DFT results

Calculations on tetragonal YPt2Ge2 (space group P4/nmm, tetragonal) with DFT-r2SCAN yield a volume of 18.4 Å³ per atom. With PET-OMAD-S (machine-learned potential), we obtain for monoclinic La4RuAu (space group C2/c, monoclinic) a volume of 28.1 Å³ per atom. Calculations on ScTi2Co3 (space group P4/mmm) with SevenNet-0 (machine-learned potential) yield a volume of 13.9 Å³ per atom. With DFT-r2SCAN, we obtain for trigonal Ba2H3I (space group P-3m1, trigonal) a volume of 23.7 Å³ per atom. With MACE-MPA-0 (machine-learned potential), we obtain for trigonal La9Co2NiBi3 (space group P-3m1, trigonal) a volume of 30.1 Å³ per atom. Calculations on orthorhombic ScPd4Au (space group Cmmm, orthorhombic) with DFT-r2SCAN yield a volume of 15.9 Å³ per atom. With MACE-MPA-0 (machine-learned potential), we obtain for trigonal RbNiInCl6 (space group P312, trigonal) a volume of 31.0 Å³ per atom. Calculations on rhombohedral CaZnAsCl (space group R-3m, rhombohedral) with rVV10 yield a volume of 23.7 Å³ per atom. Calculations on orthorhombic Cu3AgIn3Sn (space group Pmm2, orthorhombic) with DFT-PBEsol yield a volume of 18.0 Å³ per atom. Calculations on orthorhombic HfNbAg2Ge4 (space group Imma, orthorhombic) with DFT-r2SCAN yield a volume of 17.2 Å³ per atom. Calculations on Sr2TeSe5 (space group Cmm2) with DFT-r2SCAN yield a volume of 27.2 Å³ per atom. Calculations on monoclinic Sr2Ag2ZrSe3S2 (space group C2/m, monoclinic) with DFT-PBEsol yield a volume of 23.5 Å³ per atom. Calculations on tetragonal Ta2AlO6 (space group P4_2/mnm, tetragonal) with MACE-MPA-0 (machine-learned potential) yield a volume of 10.9 Å³ per atom. With DFT-PBEsol, we obtain for orthorhombic Ba4PBr5 (space group Immm, orthorhombic) a volume of 38.5 Å³ per atom. With PET-OMAD-S+D3(BJ) (machine-learned potential), we obtain for gamma-Si3N4 (space group Fd-3m, cubic) a volume of 8.2 Å³ per atom. In experiments on Si3N4 (P63/m), the volume is 10.39 Å³/atom (150 K, diffraction). With DFT-PBEsol, we obtain for monoclinic NiAgRuCu2Al5 (space group Cm, monoclinic) a volume of 14.2 Å³ per atom.